compound & space group & case & expt. & theory & remark & result \\
\hline
Nb$_{3}$Pt$_{4}$ & I4/mmm, #139 & - & - & GGA-PBEsol & - & density of states within about 0.2 eV of the Fermi level 0.640 states/eV per atom \\
MgLaNi$_{2}$Ga$_{2}$ & P$\bar{3}$m1, #164 & (0001) biaxial strain, ε = +0.8% & - & HSE & - & density of states within about 0.2 eV of the Fermi level 0.427 states/eV per atom \\
Fe3NiS6 & R-3 & - & - & N12 & - & density of states within about 0.2 eV of the Fermi level 0.925 states/eV per atom; spin polarisation near the Fermi level -35.21 %; largest spin moment on one atom 0.552 μB \\
Pb$_{2}$SnHgS$_{4}$ & P2/m, #10 & - & - & r²SCAN & - & density of states within about 0.2 eV of the Fermi level 0.089 states/eV per atom \\
orthorhombic CrB & - & - & - & rev-vdW-DF2 & - & density of states within about 0.2 eV of the Fermi level 0.677 states/eV per atom; mean Fermi velocity 3.337 10⁵ m/s \\
Au$_{5}$Zn$_{4}$Ge & P4/mmm, #123 & - & - & LAK & - & density of states within about 0.2 eV of the Fermi level 0.206 states/eV per atom \\
Zr3Ga & Pm-3m & - & - & DFT-LDA & - & density of states within about 0.2 eV of the Fermi level 0.673 states/eV per atom; mean Fermi velocity 3.905 10⁵ m/s \\
Y$_{4}$As$_{3}$ & R$\bar{3}$m, #166 & at 4 GPa & - & MS-PBEl & - & density of states within about 0.2 eV of the Fermi level 0.366 states/eV per atom \\
VCu & P4/mmm, #123 & in the VPt lattice & - & DFT-LDA & - & density of states within about 0.2 eV of the Fermi level 1.325 states/eV per atom; mean Fermi velocity 3.271 10⁵ m/s \\
Ru3Ir2Ni2 & R-3m & +2% biaxial strain in the (10-10) plane & - & r²SCAN+rVV10 & - & density of states within about 0.2 eV of the Fermi level 1.270 states/eV per atom \\
HfPd$_{2}$In & P4/mmm, #123 & +1.5% strain along [100], no Poisson relaxation & - & r²SCAN+SOC & - & density of states within about 0.2 eV of the Fermi level 0.465 states/eV per atom; mean Fermi velocity 4.307 10⁵ m/s; energy relative to the unstrained cell 2.201 meV/atom; uniaxial stress, positive in tension 2.574 GPa \\
RhPdAs & P4/nmm, #129 & -0.8% [100] uniaxial strain & - & HSE & - & density of states within about 0.2 eV of the Fermi level 0.127 states/eV per atom; energy relative to the unstrained cell 0.471 meV/atom; uniaxial stress, positive in tension -1.135 GPa \\
AuIn & Pnma, #62 & +3.6% strain along [100], no Poisson relaxation & - & rMS-RPBEl & - & density of states within about 0.2 eV of the Fermi level 0.313 states/eV per atom \\
VCrIr$_{6}$ & P4/mmm, #123 & - & - & EV93 & - & density of states within about 0.2 eV of the Fermi level 0.717 states/eV per atom; spin polarisation near the Fermi level 38.79 %; largest spin moment on one atom 1.954 μB \\
MoPd & Pmma & +4.5% biaxial strain in the (100) plane, other dimensions held & - & OFR2 & - & density of states within about 0.2 eV of the Fermi level 0.894 states/eV per atom; mean Fermi velocity 3.313 10⁵ m/s \\
SrVB$_{4}$ & P6/mmm, #191 & - & - & r²SCAN & - & density of states within about 0.2 eV of the Fermi level 0.362 states/eV per atom \\
Heusler MnNi2Sb & Fm-3m & - & - & r²SCAN & - & density of states within about 0.2 eV of the Fermi level 0.491 states/eV per atom; mean Fermi velocity 4.840 10⁵ m/s; spin polarisation near the Fermi level -14.59 %; shear modulus (Hill average) 30.35 GPa; Young's modulus (Hill average) 85.24 GPa; elastic constant C11 155.5 GPa \\
Hf$_{4}$N$_{3}$ & R$\bar{3}$m, #166 & - & - & rev-vdW-DF2 & - & density of states within about 0.2 eV of the Fermi level 0.392 states/eV per atom \\
Fe3CoMnNi & P4mm & +1.6% biaxial strain in the (001) plane, other dimensions held & - & PBEsol+SOC & - & density of states within about 0.2 eV of the Fermi level 1.327 states/eV per atom; largest spin moment on one atom 2.776 μB; largest orbital moment on one atom, in size 0.070 μB \\
ScNi$_{5}$ & P6/mmm, #191 & [1$\bar{1}$00]–[11$\bar{2}$0] shear strain: +2.25% & - & r²SCAN+rVV10 & - & density of states within about 0.2 eV of the Fermi level 0.727 states/eV per atom; spin polarisation near the Fermi level -50.94 %; largest spin moment on one atom 0.474 μB \\
Ba$_{2}$MnMoO$_{6}$ & Fm$\bar{3}$m, #225 & at 10 GPa & Ba2MnMoO6 (Fm-3m) at ambient pressure: ordered moment 3.87 μB (for Mn, 1.5 K, neutron powder diffraction) & GGA-PBEsol & doubtful & density of states within about 0.2 eV of the Fermi level 0.289 states/eV per atom; spin polarisation near the Fermi level -60.31 %; largest spin moment on one atom 1.740 μB \\
FeMnNi$_{3}$ & Imm2, #44 & - & - & HSE & - & density of states within about 0.2 eV of the Fermi level 0.311 states/eV per atom; spin polarisation near the Fermi level -32.22 %; largest spin moment on one atom 3.813 μB \\
TaMoC2 & P-6m2 & +6.75% shear strain between [0001] and [11-20] & - & MN12-SX & - & density of states within about 0.2 eV of the Fermi level 0.354 states/eV per atom; mean Fermi velocity 5.116 10⁵ m/s \\
La4AlSbSe2 & P2/m & - & - & DFT-LDA & - & density of states within about 0.2 eV of the Fermi level 0.421 states/eV per atom \\
AuCuGaAl & F-43m & - & - & GGA-PBEsol & - & density of states within about 0.2 eV of the Fermi level 0.435 states/eV per atom; mean Fermi velocity 8.704 10⁵ m/s \\
Au$_{3}$TeSe$_{3}$Br & R3m, #160 & in the Ag$_{3}$TeSe$_{3}$Br lattice & - & r²SCAN & doubtful: the cell's symmetry or starting geometry may have kept it from a lower structure & density of states within about 0.2 eV of the Fermi level 0.075 states/eV per atom \\
Ti4O5 & I4/m & +2% biaxial strain in the (001) plane & - & r²SCAN & - & density of states within about 0.2 eV of the Fermi level 0.502 states/eV per atom; mean in-plane stress, positive in tension 8.455 GPa \\
Co$_{3}$Cu$_{4}$ & R3m, #160 & - & - & GGA-PBEsol & - & density of states within about 0.2 eV of the Fermi level 0.665 states/eV per atom; spin polarisation near the Fermi level -49.02 %; largest spin moment on one atom 1.617 μB \\
TiZrTaSe$_{6}$ & P3m1, #156 & (0001) biaxial strain, ε = +3% & - & GAM & - & density of states within about 0.2 eV of the Fermi level 0.465 states/eV per atom \\
NiAl$_{3}$ & Pmmm, #47 & (010) biaxial strain, ε = -0.8% & - & GGA-PBEsol & - & density of states within about 0.2 eV of the Fermi level 0.401 states/eV per atom; mean Fermi velocity 7.359 10⁵ m/s; energy relative to the unstrained cell 0.879 meV/atom; mean in-plane stress, positive in tension -1.541 GPa \\
Al2B3As3Sb2 & Imm2 & +1% uniaxial strain along [010] & - & r²SCAN & - & density of states within about 0.2 eV of the Fermi level 0.056 states/eV per atom; energy relative to the unstrained cell 0.965 meV/atom; uniaxial stress, positive in tension 1.553 GPa \\
Hf2ZrTiSi4 & Pm & -3% uniaxial strain along [100] & - & BLYP & - & density of states within about 0.2 eV of the Fermi level 0.256 states/eV per atom \\